r²SCAN+rVV10 predicts that Al3TlTe5 (space group Cm) has an energy of formation of -0.49 eV/atom. DFT-r2SCAN predicts that CuBS2 (space group P21/c) has a density of 3.88 g/cm³, an energy above competing phases of 126 meV/atom and a cohesive energy of 4.30 eV/atom. r²SCAN with spin-orbit coupling in second variation gives ReMnRbCl7 (space group P3m1) an orbital moment of the most magnetic atom in r2SCAN of -0.001 μB. r²SCAN+rVV10 predicts that LaBe13 (space group Fm-3c) has a volume of 10.0 Å³/atom. r²SCAN+rVV10 gives CsOsTeO6 (space group P4122) a volume of 14.7 Å³/atom. HSEsol predicts that Y4Ge2BrCl3 (space group Pmm2) has an energy of formation of -1.77 eV/atom. DFT-r2SCAN predicts that V2O5 (vanadia) (space group Cc) has a volume of 10.6 Å³/atom. When V2O5 (Pmmn) is measured, the volume is 12.80 Å³/atom (292 K, diffraction). r²SCAN+U predicts that Co2Sc3F15 (space group Pm) has a largest atomic moment of 3.14 μB, a magnetisation of 0.00 T and a lead of parallel spins over the best other order of -91 meV per magnetic atom. r²SCAN+U predicts that Ca3YMn3O9 (space group P1) has a density of 4.31 g/cm³ and an energy above competing phases of 74 meV/atom. DFT-r2SCAN predicts that wolframite indium orthoniobate has a calculated least direct gap of 3.89 eV. DFT-PBE gives AlAg2Li (space group Fm-3m) a net moment of 0.00 μB/atom. DFT-r2SCAN predicts that CaCu5-type LaCo5 (space group P6/mmm) has a volume of 14.6 Å³/atom. In the lab, it shows a volume of 14.96 Å³/atom (diffraction). r²SCAN+rVV10 predicts that K2Pb2Te3 (space group I213) has a volume of 35.4 Å³/atom. DFT-PBE gives cubic Laves phase Rh2Y a density of 9.11 g/cm³, an energy above competing phases of -84 meV/atom, a cohesive energy of 5.95 eV/atom and a states at Fermi level of 0.51 per eV per atom. r²SCAN+U gives LiCoFe4O8 (space group R3m) a volume of 10.5 Å³/atom. r²SCAN+rVV10 predicts that SnInGeTe (space group R-3m) has a volume of 32.0 Å³/atom. DFT-r2SCAN gives AlP (space group P42/mnm) a density of 2.24 g/cm³, an energy above competing phases of 72 meV/atom and a cohesive energy of 4.16 eV/atom. In the lab, AlP (F-43m) shows a density of 2.42 g/cm³ and a cohesive energy of 4.26 eV per atom. DFT-r2SCAN predicts that RhNa5O4 (space group C2/m) has a net moment of 0.00 μB/atom. r²SCAN+rVV10 gives LaTl9Te6 (space group I4/m) a density of 8.61 g/cm³, an energy above competing phases of -26 meV/atom and a cohesive energy of 3.12 eV/atom. DFT-r2SCAN predicts that SrEuPt2P2 (space group P-3m1) has a shear modulus of 42 GPa and a Young's modulus of 111 GPa. DFT-r2SCAN predicts that PtYSi (space group P-62m) has a net moment of 0.00 μB/atom. r²SCAN+U gives U4K3O12 (space group R-3m) a density of 5.64 g/cm³ and an energy above competing phases of 751 meV/atom. DFT-r2SCAN gives Os2WSi2 (space group P-3m1) a density of 13.34 g/cm³, an energy above competing phases of 386 meV/atom, a cohesive energy of 6.63 eV/atom and a states at Fermi level of 0.16 per eV per atom. DFT-PBE predicts that Mg3Gd (space group Pm-3m) has a largest atomic moment of 7.46 μB, a magnetisation of 0.00 T, a size of the spin polarisation at Fermi level of 0.0 % and a lead of parallel spins over the best other order of -104.5 meV per magnetic atom. DFT-r2SCAN predicts that RuOF3 (space group Cc) has a volume of 12.2 Å³/atom. r²SCAN+rVV10 gives Ba(OH)2 (barium dihydroxide) (space group Cc) an energy of formation of -1.96 eV/atom. In the lab, Ba(OH)2 (orthorhombic) shows a formation enthalpy of -943 kJ/mol, or -1.95 eV/atom. an optimally tuned hybrid (PBE-based) gives SrB2O3F2 (space group P21) a tuned share of exact exchange at short range of 36.5 % and a spread of the Wannier function that it's tuned on of 0.83 Å². RPBE against the same mixture gives PdYAs (space group P-62m) (compare: mixture) an energy in RPBE above the mixture of its competing phases of -14 meV per atom. DFT-r2SCAN gives Cd2Ni2Mg3Sc5 (space group F-43m) an energy of formation of -0.29 eV/atom. r²SCAN+rVV10 predicts that Ge2As4Te3 (space group P-3m1) has an energy of formation of 0.01 eV/atom. r²SCAN+U predicts that MoRbTeF5 (space group P-1) has a net moment of 0.00 μB/atom. DFT-PBE gives In2AgPd2Tb (space group P-3m1) an energy of formation of -0.54 eV/atom.